We ran LDA on a two-dimensional structure of HfZrO3Te (No. 25) (2-layer-thick film) (remark: doubtful) and found that its ionization energy is 5.14 eV.

When the TaVO5 (001) surface (No. 11) (12.4 Å thin film) is calculated with GGA-PBEsol, the ionization energy is 5.87 eV.

When the GaNbO4 (010) surface (No. 65) (6.7 Å thin film) is calculated with RPBE, the ionization energy is 7.00 eV.

When the ordered Ga0.5Al0.5N (11-20) surface (No. 156) (7.9 Å thin film) is calculated with RPBE, the ionization energy is 5.54 eV.

We ran LDA on the (010) surface of BiSbSTe2 (Pm) (14.7 Å film) and found that its ionization energy is 4.96 eV.

We ran LDA on a sheet of Sn3ZnO4 (Pmm2) (2 layers) (remark: doubtful) and found that its ionization energy is 4.32 eV.

When a two-dimensional structure of MnBi2Se2Te2 (No. 166) (1L) is calculated with PBE+D3(BJ), the ionization energy is 5.01 eV.

As measured, TiO2 (P42/mnm) has an ionisation energy of 8.2 eV ((110) face). When the (100) surface of rutile TiO2 (P42/mnm) (13.9 Å film) is calculated with HSE, the ionization energy is 8.60 eV.